Simulation summary

1. monoclinic Se₈SnTi₂Zr (space group C2/m), two-dimensional crystal, 2-layer stack: rVV10 calculated band gap 0.00 eV
2. monoclinic Hf₂Se₂Te₄Ti (space group C2/m), two-dimensional crystal, 1 monolayer: LDA work function 5.20 eV
3. rhombohedral Ba₅LiNb₄O₁₅ (space group R3̄m), F_O (site 1 of 3), on 1 of 15 sublattice sites: r²SCAN density of states within about 0.4 eV of the Fermi level 0.203 states/eV per atom
4. orthorhombic CZnZr₂ (space group Cmcm), (001) surface plane, 6.8-Å-thick slab: AM05 work function 3.23 eV
5. Ba2LaSbO6 (space group C2/m), Ge substituting for Sb, 1 in 4: PET-OMat-S (machine-learned potential) substitution energy 1.20 eV
6. Sc3PdAg3O8 (space group C2/m), neutral Sc vacancy (site 1 of 2), 30-atom cell: r2SCAN+rVV10 net spin moment of the cell 2.999 μB, largest spin moment on one atom 0.341 μB
7. FePd2Cu (space group P4/mmm): HSE06 magnetic moment 0.97 μB per atom
8. tetragonal AlPd₂ScSr (space group I4̄m2): PBEsol density of states within about 0.4 eV of the Fermi level 0.707 states/eV per atom
9. InGa2AsSb2 (space group Cm), (010) surface, 8.6 Å film: HSEsol ionization energy 5.03 eV
10. tetragonal Co₅CuTi₄ (space group P4/mmm), (101) surface plane, 8.7-Å-thick slab: r2SCAN+rVV10 (remark: doubtful) work function 3.81 eV
11. tetragonal Au₈Sn (space group I4/mmm), (100) surface plane, 8.8-Å-thick slab: PBEsol surface energy 1.03 J/m²
12. Y2Sb, (001) film, about 8 Å thick, with Sc for the outermost Y: HSE12s work function 2.86 eV
13. Pb4STe2Se (space group I4/mmm): r²SCAN electron effective mass 0.17 electron masses
14. monoclinic B₂MoNi (space group P2₁/m), (010) surface plane, 9.1-Å-thick slab: r²SCAN mean distance to the nearest neighbour 1.950 Å, distance between the film's outermost nuclei 7.739 Å, shortest distance between two atoms 1.699 Å
15. trigonal GaIn₃Se₄ (space group P3m1): r2SCAN+D3(BJ) lattice constant a 3.951 Å, lattice constant c 16.72 Å
16. tetragonal GaGe₄La₂Zn₃ (space group P4̄m2), neutral Ga_Ge (site 2 of 3), 30-atom supercell, elemental reference states: WC (remark: doubtful: it includes the strain energy of another functional's geometry) formation energy -0.16 eV
17. Pt4Pd5Zn (space group Pmmm), (110) surface, 6.7 Å film: HSE06 (remark: doubtful: it includes the strain energy of another functional's geometry) surface energy 1.47 J/m²
18. trigonal Cl₂Cu₃H₆O₆Zn (space group P3̄m1), Ag_Cu, on 1 of 6 sublattice sites: HISS calculated gap between filled and empty levels 3.110 eV, net spin moment of the cell 6 μB, largest spin moment on one atom 0.798 μB
19. monoclinic Cu₂InPd₈ (space group C2/m): SevenNet-0 (machine-learned potential) (remark: without LO-TO splitting) highest zone-center phonon 186 cm⁻¹
20. monoclinic CuInSTe (space group Cc), P_Te, on 1 of 8 sublattice sites: r²SCAN lattice constant a 8.238 Å, lattice constant b 8.240 Å, lattice constant c 7.162 Å, mean distance from the doped site to its 4 nearest neighbours 2.388 Å, change in volume per atom -2.168 %
21. cubic Cl₆Cs₂Th (space group Fm3̄m): r²SCAN calculated band gap 5.34 eV
22. hexagonal FrLuS₂ (space group P6₃/mmc), (112̄0) surface plane, 7.9-Å-thick slab: HSE06 mean distance to the nearest neighbour 2.801 Å, distance between the film's outermost nuclei 7.593 Å, shortest distance between two atoms 2.530 Å
23. NaAlI4 (space group I-4), Si substituting for Al, 1 in 8: r²SCAN substitution energy 2.99 eV
24. monoclinic Nb₂Ta₈Zr (space group C2/m), (001) surface plane, 21.4-Å-thick slab: MVS density of states within about 0.2 eV of the Fermi level 1.178 states/eV per atom
25. monoclinic CdHgMg₂Se₄ (space group Cm): GLLB-SC electron effective mass 0.17 electron masses
26. monoclinic Cl₃CsSn, (001) surface plane, 23.0-Å-thick slab: mBEEF ionization energy 6.22 eV; vs experiment: Cl3CsSn (Pm-3m): ionisation energy = 6.44 eV (film, UPS aligned with DFT DOS)
27. monoclinic Si₄Sr₅ (space group C2/m): PBEsol lowest optical phonon at the zone centre (negative if imaginary) 62.06 cm⁻¹
28. La2FeCoCGe2 (space group Cm), (010) surface, 6.0 Å film: HSE06 (remark: doubtful: it includes the strain energy of another functional's geometry) surface energy 1.69 J/m²
29. monoclinic C₅Ti₄Zr₂ (space group C2/m), Na_Zr, on 1 of 6 sublattice sites: r²SCAN lattice constant a 6.058 Å, lattice constant b 3.498 Å, lattice constant c 13.47 Å, mean distance from the doped site to its 6 nearest neighbours 2.613 Å, change in volume per atom 0.576 %
30. HfTa5W6 (space group Immm): PBEsol density of states within about 0.4 eV of the Fermi level 0.861 states/eV per atom, shear modulus (Hill average) 74.25 GPa, Young's modulus (Hill average) 202.5 GPa, Poisson's ratio (Hill average) 0.363, longitudinal speed of sound in a polycrystal 4.374 km/s, transverse speed of sound in a polycrystal 2.026 km/s
31. triclinic As₃GaIn₆Sb₄ (space group P1), P_As (next to 1 Ga and 3 In), on 1 of 6 sublattice sites: r²SCAN substitution energy 0.14 eV
32. orthorhombic LiO₆Ru₂Sc (space group Pmc2₁): PBEsol+DMFT largest lasting moment of a d shell in the paramagnet 1.070 μB, largest instantaneous moment of a d shell 1.826 μB, mass enhancement of the quasiparticles 2.232